First-principles data

With r2SCAN+rVV10, we obtain for Sc2GeO5 in C2/c a ΔE_f of -3.17 eV/atom.
Calculations on Sb2Se3 in R-3m with HSE06+D3 yield a ΔE_f of -0.26 eV/atom. Experiment gives Sb2Se3 (Pnma) a formation enthalpy of -127.9 kJ/mol, or -0.2651 eV/atom (powder, 298.15 K, direct-synthesis block calorimetry).
With DFT (r2SCAN), we obtain for CdLaO in No. 129 a ΔE_f of -2.14 eV/atom.
Calculations on C14 ScFe2 in P63/mmc with DFT (r2SCAN) yield a ΔE_f of -0.15 eV/atom.
Calculations on BiTl3Au in No. 12 with DFT (r2SCAN) yield a ΔE_f of -0.02 eV/atom.
Calculations on Y11Ni4Al9 in Cmmm with DFT (r2SCAN) yield a ΔE_f of -0.50 eV/atom.
With DFT (r2SCAN), we obtain for Ni6ScGe4 in No. 166 a ΔE_f of -0.36 eV/atom.
Calculations on CaGaO4B in No. 37 with DFT (r2SCAN) yield a ΔE_f of -2.70 eV/atom.